Computed values

r2SCAN gives YGaO3 [C2/c, No. 15] (remark: without LO-TO splitting) a highest optical phonon frequency at Γ of 737 cm⁻¹.

r2SCAN+U gives ZnMnIn2O6 [R3, No. 146] (remark: without LO-TO splitting) a highest optical phonon frequency at Γ of 634 cm⁻¹.

In experiments on TaAs2 (C2/m), the highest zone-centre phonon is 286.3 cm⁻¹ (monoclinic, single crystal, 10 K, polarized Raman scattering). r2SCAN gives TaAs2 (tantalum diarsenide) [C2/m, No. 12] (remark: without LO-TO splitting) a highest optical phonon frequency at Γ of 275 cm⁻¹.

r2SCAN+rVV10 gives NiTe (nickel(II) telluride) [R-3m, No. 166] (remark: without LO-TO splitting) a highest optical phonon frequency at Γ of 248 cm⁻¹.

Experiment gives CuBr (F-43m) a highest zone-centre phonon of 135 cm⁻¹ (77 K, inelastic neutron scattering). r2SCAN+rVV10 gives copper(I) bromide-IV (remark: without LO-TO splitting) a highest optical phonon frequency at Γ of 172 cm⁻¹.

r2SCAN+U predicts that NiSO4 [Pmn21] (remark: without LO-TO splitting) has a highest optical phonon frequency at Γ of 1230 cm⁻¹.

r2SCAN gives ThIrGa [P-62m, No. 189] (remark: without LO-TO splitting) a highest optical phonon frequency at Γ of 200 cm⁻¹.

r2SCAN+U gives Mg2MnWO6 [R3, No. 146] (remark: without LO-TO splitting) a highest optical phonon frequency at Γ of 792 cm⁻¹.

r2SCAN+U gives olivine-type lithium cobalt arsenate (remark: without LO-TO splitting) a highest optical phonon frequency at Γ of 882 cm⁻¹.

r2SCAN predicts that Ag3NSeO3 [R3c, No. 161] (remark: without LO-TO splitting) has a highest optical phonon frequency at Γ of 771 cm⁻¹.

r2SCAN gives BaLa2WO7 [P21/c] (remark: without LO-TO splitting) a highest optical phonon frequency at Γ of 791 cm⁻¹.

r2SCAN predicts that LaCuMgSe3 [P2_1/m, No. 11] (remark: without LO-TO splitting) has a highest optical phonon frequency at Γ of 247 cm⁻¹.

r2SCAN predicts that ordered Ga0.25Al0.75N [Cm, No. 8] (remark: without LO-TO splitting) has a highest optical phonon frequency at Γ of 732 cm⁻¹.

r2SCAN gives gudmundite (FeSbS) (remark: without LO-TO splitting) a highest optical phonon frequency at Γ of 413 cm⁻¹.

r2SCAN gives CsZnPO4 [Pnma] (remark: has imaginary modes; without LO-TO splitting) a highest optical phonon frequency at Γ of 1166 cm⁻¹.

r2SCAN gives Ca2SnO4 (calcium orthostannate) [Imma, No. 74] (remark: without LO-TO splitting) a highest optical phonon frequency at Γ of 610 cm⁻¹.

r2SCAN+U gives Y4MgV3O12 [P-1, No. 2] (remark: without LO-TO splitting) a highest optical phonon frequency at Γ of 680 cm⁻¹.

r2SCAN predicts that AgHg2BS4 [Pmn2_1, No. 31] (remark: without LO-TO splitting) has a highest optical phonon frequency at Γ of 623 cm⁻¹.

Experimentally, NaBa2IO6 (Fm-3m) has a highest zone-centre phonon of 713 cm⁻¹ (powder, Raman). r2SCAN gives NaBa2IO6 [Fm-3m] (remark: without LO-TO splitting) a highest optical phonon frequency at Γ of 721 cm⁻¹.

r2SCAN+U gives beta-cobalt tetraborate (remark: without LO-TO splitting) a highest optical phonon frequency at Γ of 1186 cm⁻¹.

r2SCAN gives Sr3B2S6 [C2/c, No. 15] (remark: without LO-TO splitting) a highest optical phonon frequency at Γ of 877 cm⁻¹.

r2SCAN gives Rb2IrF6 [P-3m1] (remark: without LO-TO splitting) a highest optical phonon frequency at Γ of 600 cm⁻¹.

r2SCAN gives Ba2Sr2CaTi5O15 [Pm] (remark: without LO-TO splitting) a highest optical phonon frequency at Γ of 813 cm⁻¹.

r2SCAN gives CuNbF6 [Fm-3m, No. 225] (remark: has imaginary modes; without LO-TO splitting) a highest optical phonon frequency at Γ of 636 cm⁻¹.

r2SCAN gives MgNi6Ge6 [P6/mmm, No. 191] (remark: has imaginary modes; without LO-TO splitting) a highest optical phonon frequency at Γ of 344 cm⁻¹.

r2SCAN predicts that BaZn5 [Cmcm, No. 63] (remark: without LO-TO splitting) has a highest optical phonon frequency at Γ of 237 cm⁻¹.

r2SCAN predicts that KHgF3 [Pm-3m] (remark: has imaginary modes; without LO-TO splitting) has a highest optical phonon frequency at Γ of 403 cm⁻¹.

r2SCAN+U gives SrMnN2 [P2_1/c, No. 14] (remark: without LO-TO splitting) a highest optical phonon frequency at Γ of 676 cm⁻¹.

r2SCAN+rVV10 predicts that Rb5CuO2Te [P4/mmm, No. 123] (remark: without LO-TO splitting) has a highest optical phonon frequency at Γ of 628 cm⁻¹.

r2SCAN gives NdOCl [P4/nmm] (remark: without LO-TO splitting) a highest optical phonon frequency at Γ of 486 cm⁻¹.

r2SCAN gives Mn6Ni16Si7 [Fm-3m] (remark: without LO-TO splitting) a highest optical phonon frequency at Γ of 478 cm⁻¹.

r2SCAN predicts that Na3Gd(BO3)2 [P2_1/c, No. 14] (remark: without LO-TO splitting) has a highest optical phonon frequency at Γ of 1351 cm⁻¹.